{"formula": "cotunnite-type PbBr₂", "sg": "Pnma", "xc": "DFT-r2SCAN", "average volume per atom [Å³ per atom]": 31.6, "experiment": "volume = 30.32 Å³/atom (diffraction)"}
{"formula": "Tl₃SrBr₅ (thallium strontium bromide)", "sg": "P4₁", "xc": "r²SCAN+rVV10", "average volume per atom [Å³ per atom]": 32.5}
{"formula": "Nb₅Ge₃C", "sg": "P6₃/mcm", "xc": "DFT-r2SCAN", "average volume per atom [Å³ per atom]": 15.3}
{"formula": "Na2CdSe2", "sg": "Ibam", "xc": "r²SCAN+rVV10", "average volume per atom [Å³ per atom]": 25.6}
{"formula": "Mg3Zr4Al9", "sg": "R3m", "case": "no spin", "xc": "DFT-r2SCAN", "average volume per atom [Å³ per atom]": 18.0}
{"formula": "Fe2VSi", "sg": "Fm-3m", "xc": "DFT-PBE", "average volume per atom [Å³ per atom]": 11.2, "experiment": "volume = 11.15 Å³/atom (diffraction)"}
{"formula": "Na₂CuN (sodium copper nitride)", "sg": "Pbcm", "xc": "DFT-HSE06", "average volume per atom [Å³ per atom]": 15.4}
{"formula": "Cs2AsBrCl4", "sg": "Cm", "xc": "r²SCAN+rVV10", "average volume per atom [Å³ per atom]": 34.3}
{"formula": "Ta₃SiB₄", "sg": "Pmmm", "xc": "DFT-PBE", "average volume per atom [Å³ per atom]": 10.7}
{"formula": "CoAlSi (cobalt aluminum silicide)", "sg": "Cmce", "case": "spin-restricted", "xc": "DFT-r2SCAN", "average volume per atom [Å³ per atom]": 13.2}
{"formula": "NiGa", "sg": "P213", "xc": "DFT-r2SCAN", "average volume per atom [Å³ per atom]": 12.2, "experiment": "NiGa (Pm-3m): volume = 12.09 Å³/atom (diffraction)"}
{"formula": "GdCoC₂ (gadolinium cobalt carbide)", "sg": "Amm2", "xc": "r²SCAN+rVV10", "average volume per atom [Å³ per atom]": 12.1}
{"formula": "Y-Pd-Pt-Al compound Y₃Pd₂PtAl₃", "sg": "P-62m", "case": "spin-restricted", "xc": "DFT-r2SCAN", "average volume per atom [Å³ per atom]": 19.8}
{"formula": "In2TeO6", "sg": "P321", "xc": "r²SCAN+rVV10", "average volume per atom [Å³ per atom]": 12.3}
{"formula": "PdBrF", "sg": "P21", "xc": "r²SCAN+rVV10", "average volume per atom [Å³ per atom]": 19.8}
{"formula": "WCr2Si6", "sg": "Fmmm", "xc": "DFT-r2SCAN", "average volume per atom [Å³ per atom]": 12.3}